scandium pyrosilicate (space group No. 14) was studied in r²SCAN+rVV10, where its volume per atom equals 11.3 Å3/atom. Experimentally, Sc2Si2O7 (C2/m) has a volume of 11.47 Å³/atom (diffraction). Within r²SCAN+U, V11SiO24 (space group P-1) is found to have a volume per atom of 9.7 Å3/atom. Cl₈MnTi₃ (space group No. 164) was studied in r²SCAN+U+rVV10, where its volume per atom equals 23.0 Å3/atom. Within DFT (r2SCAN), ordered Ta₀.₅Nb₂.₅Sn (space group No. 132) is found to have a volume per atom of 18.6 Å3/atom. Within HSE06+D3, Cu₂O₆Sr₃ (space group No. 65) is found to have a volume per atom of 13.9 Å3/atom. Bi₃Ga₄Sb (space group No. 121) was studied in DFT (r2SCAN), where its volume per atom equals 31.2 Å3/atom. BaBiCdNa (space group No. 216) was studied in r²SCAN+rVV10, where its volume per atom equals 33.2 Å3/atom. Within DFT (r2SCAN), CsMn4O8 (space group Cm) is found to have a volume per atom of 11.3 Å3/atom. BiCuO2 (space group C2/c) was studied in r²SCAN+U, where its volume per atom equals 17.1 Å3/atom. Within r²SCAN+D4, hexagonal mercury oxide is found to have a volume per atom of 16.4 Å3/atom. In experiments on HgO (Imm2), the volume is 16.13 Å³/atom (diffraction). Within r²SCAN+U, Ni3MnSc4O12 (space group P-1) is found to have a volume per atom of 9.7 Å3/atom. CoMn₄Ni₃ (space group No. 229) was studied in DFT (r2SCAN), where its volume per atom equals 12.2 Å3/atom. Within DFT (r2SCAN), Al₉Cu₅S₂₀Ti (space group No. 166) is found to have a volume per atom of 17.4 Å3/atom. Mn2HTe (space group P21) was studied in DFT (r2SCAN), where its volume per atom equals 18.9 Å3/atom. AgBiLi₂Nd (space group No. 129) was studied in DFT (r2SCAN), where its volume per atom equals 22.2 Å3/atom. Within DFT (r2SCAN), Dy₂MgSi₂ (space group No. 127) is found to have a volume per atom of 21.5 Å3/atom. When it is measured, the volume is 21.36 Å³/atom (diffraction). bismuth nickel oxide (space group No. 146) was studied in r²SCAN+U, where its volume per atom equals 12.3 Å3/atom. Within r²SCAN+U, Bi4TaV3O16 (space group P2) is found to have a volume per atom of 13.4 Å3/atom. Within r²SCAN+rVV10, In3S4 (space group Fd-3m) is found to have a volume per atom of 23.8 Å3/atom. Experimentally, it has a volume of 22.02 Å³/atom (diffraction). Within r²SCAN+rVV10, Be₂₄Mg₆S₅Se₂₅ (space group No. 6) is found to have a volume per atom of 17.3 Å3/atom. Se6S2 (space group P21/c) was studied in DFT (r2SCAN), where its volume per atom equals 31.9 Å3/atom. Co₃CrO₆ (space group No. 146) was studied in DFT (r2SCAN), where its volume per atom equals 8.8 Å3/atom. ScZrN2 (space group P42/mmc) was studied in DFT (r2SCAN), where its volume per atom equals 11.7 Å3/atom. Within r²SCANh, F₆NNbO (space group No. 2) is found to have a volume per atom of 13.9 Å3/atom. Within rev-vdW-DF2, AsSn₂Te (space group No. 166) is found to have a volume per atom of 27.8 Å3/atom. dinickel trioxide (space group No. 11) was studied in r²SCAN+U, where its volume per atom equals 10.1 Å3/atom. Within r²SCAN+rVV10, BaF₆Te (space group No. 19) is found to have a volume per atom of 14.3 Å3/atom. When BaF6Te (Fdd2) is measured, the volume is 16.11 Å³/atom (diffraction). F₁₂H₂Na₂O₂P₂ (space group No. 2) was studied in r²SCAN+rVV10, where its volume per atom equals 11.3 Å3/atom. GaO₃Sc (space group No. 194) was studied in hybrid DFT (HSE06), where its volume per atom equals 11.0 Å3/atom. CaInLaO₂ (space group No. 107) was studied in DFT (r2SCAN), where its volume per atom equals 22.6 Å3/atom. In7GaSe8 (space group R3m) was studied in DFT (r2SCAN), where its volume per atom equals 30.1 Å3/atom. Li6Cr3Be2Si6F6 (space group I4/mmm) was studied in DFT (r2SCAN), where its volume per atom equals 10.0 Å3/atom.